First-principles data

## Zn3Mg2S3Te2 in R3m
DFT (r2SCAN) results
volume per atom: 24.4 A^3/atom

## CuAu-I-type NiMn
SevenNet-l3i5 (machine-learned potential) results
volume per atom: 12.4 A^3/atom
measured: volume 11.89 Å³/atom (diffraction)

## Ni3PtCoFe3 in Pmm2
EAM (force field) results
volume per atom: 11.4 A^3/atom

## lead(II) telluride in P63/mmc
DFT-PBEsol results
volume per atom: 34.0 A^3/atom
measured: PbTe (Fm-3m): volume 33.60 Å³/atom (diffraction)

## TiAsSe4 in P2/m
rev-vdW-DF2 results
volume per atom: 22.7 A^3/atom

## Rh4Co5 in I4/mmm
DFT (r2SCAN) results
volume per atom: 12.5 A^3/atom

## ZnPd3Ca4 in Pmm2
MACE-MPA-0 (machine-learned potential) results
volume per atom: 24.7 A^3/atom

## Zn2PtPd3 in P4/mmm
DFT (r2SCAN) results
volume per atom: 14.3 A^3/atom

## Ni3Sc2Ge2 in Cm
MACE-MPA-0 (machine-learned potential) results
volume per atom: 15.0 A^3/atom

## Ca2La2Ir8As5P3 in Imm2
PET-OMat-S (machine-learned potential) results
volume per atom: 18.6 A^3/atom

## Al4Ni2TaTi in Pmm2
optB86b-vdW results
volume per atom: 14.4 A^3/atom

## KCsSiF6 in F-43m
DFT (r2SCAN) results
volume per atom: 17.7 A^3/atom

## NiNbB2 in Pnma
SevenNet-l3i5 (machine-learned potential) results
volume per atom: 9.7 A^3/atom

## CaMgSb2 in Pmmn
DFT (r2SCAN) results
volume per atom: 27.8 A^3/atom

## Sn2Pb3Se2Te3 in R3m
DFT (r2SCAN) results
volume per atom: 31.6 A^3/atom

## CaGeSeO6 in P312
DFT-PBEsol results
volume per atom: 11.6 A^3/atom